Computed values

Ni3Sn (P63/mmc) (+0.8% biaxial strain in the (10-10) plane) was studied in HSE, where its calculated electronic band gap equals 0.00 eV. In experiments on unstrained Ni3Sn (P63/mmc), the band gap is 0 eV (metallic, no gap). Pb4CdSTe4 (R-3m) (at 4 GPa) was studied in GGA-PBEsol, where its min. optical phonon freq. at Γ (imag. as negative) equals 37.78 cm-1. Fr2CuAgO4 (Amm2, No. 38) (+2% uniaxial strain along [100]) was studied in HSE (remark: without LO-TO splitting), where its top zone-centre optical mode equals 641 cm-1. Li3ScAs2 (P-3m1) was studied in optB88-vdW, where its V/N equals 16.2 Å^3/atom.